At the HSE level, CdMg4SSe4 (space group I-4m2, tetragonal) shows a calculated Eg^dir of 3.003 eV and a reciprocal of the direction-averaged inverse hole effective mass of 0.641 m_e.

At the HSE level, InAl2B2N5 (space group Imm2, orthorhombic) (ε_[001] = -1.5%, uniaxial) shows a calculated Eg^dir of 3.559 eV, a total energy per atom referenced to zero strain of 2.294 meV atom⁻¹ and an axial stress under uniaxial loading (tensile positive) of -5.293 GPa.

At the DD-r²SCANH level, Y2Br4ICl (space group Cm, monoclinic) shows a calculated Eg^dir of 6.182 eV.

At the GGA-PBEsol level, Na2ZnSnTe4 (space group I-4) shows a calculated Eg^dir of 1.145 eV.

According to HSE, Cd5S2SeTe2 (space group R3m, rhombohedral) has a calculated Eg^dir of 0.826 eV and a reciprocal of the direction-averaged inverse hole effective mass of 0.302 m_e.

According to DFT-LDA, MgIn2HfO6 (space group R3, rhombohedral) has a calculated Eg^dir of 2.641 eV.

According to HSE12, GaAlB2N4 (space group R3m, rhombohedral) has a calculated Eg^dir of 5.474 eV.

According to r²SCANh, BaSrGe4Sb4 (space group P2/m) has a calculated Eg^dir of 0.296 eV.

At the HISS+SOC level, MgCd2HgS4 (space group P3m1, trigonal) shows a calculated Eg^dir of 2.186 eV and a reciprocal of the direction-averaged inverse hole effective mass of 0.437 m_e.

At the MS-PBEl level, CsNaLa2O4 (space group P-6m2, hexagonal) shows a calculated Eg^dir of 3.560 eV.

At the rev-vdW-DF2 level, MgLiCuSnS4 (space group I-4, tetragonal) shows a calculated Eg^dir of 0.707 eV.

At the LC-ωPBE level, Mo2SSe2Te (space group R3m) shows a calculated Eg^dir of 4.253 eV.

At the mBJ level, tellurium (Te) (space group P3_121, trigonal) (ε_[0001] = +0.5%, uniaxial) shows a calculated Eg^dir of 0.734 eV. As measured, unstrained Te (P3121) has a band gap of 0.34 eV (300 K).

According to evGW0@r²SCAN, stannite Ag2CdSnSe4 has a calculated Eg^dir of 0.557 eV.

At the HSE level, Ag2CaSiSSe3 (space group Cm, monoclinic) shows a calculated Eg^dir of 2.537 eV.

According to GW (G₀W₀@HSE06), CsN3 (space group R-3m) has a calculated Eg^dir of 7.020 eV.

According to HSE, MgZn3O4 (space group P-4m2, tetragonal) has a calculated Eg^dir of 2.793 eV. In experiments on MgZn3O4 (alloy, P63mc), the band gap is 3.83 eV (film, optical absorption).

According to optPBE-vdW, Al2IBr (space group C2/m, monoclinic) has a calculated Eg^dir of 0.797 eV.

At the HSE level, CdZn2S3 (space group Cc, monoclinic) (at 8 GPa) shows a calculated Eg^dir of 3.123 eV.

According to GW (G₀W₀@HSE06), Nb2Ru3Sn2 (space group R3m, rhombohedral) has a calculated Eg^dir of 1.051 eV.

At the GLLB-SC level, In2GaN3 (space group P-3m1, trigonal) (at 15 GPa) shows a calculated Eg^dir of 1.889 eV.

According to HSE06+D3(BJ), γ-indium monoselenide (space group R3m, rhombohedral) (under biaxial strain of +2.4% in the (0001) plane) has a calculated Eg^dir of 0.663 eV. Experimentally, unstrained InSe (rhombohedral, R3m) has a smallest direct gap of 1.35 eV.

According to HSE, NaAgIn2S2Te2 (space group C2) has a calculated Eg^dir of 1.764 eV, a reciprocal of the direction-averaged inverse hole effective mass of 0.380 m_e, a VRH shear modulus G of 12.32 GPa, a Hill Young's modulus EH of 32.85 GPa, a Poisson's ratio (Hill) of 0.333 and a polycrystalline longitudinal sound velocity of 3.242 km/s.

According to HSE, Li3CuAg2At6 (space group P31m, trigonal) has a calculated Eg^dir of 2.159 eV and a reciprocal of the direction-averaged inverse hole effective mass of 0.482 m_e.

According to r²SCAN, Ba2MgCdZn2Se6 (space group C2/m, monoclinic) (under biaxial strain of -1.6% in the (010) plane) has a calculated Eg^dir of 2.308 eV.

According to HISS, BaPbWO6 (space group P312) (at 2 GPa) has a calculated Eg^dir of 3.359 eV.

According to sX-LDA, Al6PSb5 (space group P3m1, trigonal) has a calculated Eg^dir of 0.368 eV.

At the HISS+SOC level, Ca2AlGaSb2O10 (space group C2) shows a calculated Eg^dir of 5.717 eV.

At the HISS+SOC level, KInS (space group P2_1/m, monoclinic) (under biaxial strain of +2% in the (001) plane) shows a calculated Eg^dir of 2.054 eV.

According to r²SCAN+D3(BJ), HfV2O4 (space group I4_1/amd, tetragonal) has a calculated Eg^dir of 1.959 eV.

According to LDA+SOC, CsCuS (space group Cmcm, orthorhombic) (ε_[010] = -1.2%, uniaxial) has a calculated Eg^dir of 1.545 eV.

At the HSE06+D3(BJ) level, silver iodide (AgI) (space group Cmme, orthorhombic) shows a calculated Eg^dir of 3.502 eV. When AgI (P63mc) is measured, the band gap is 2.8 eV.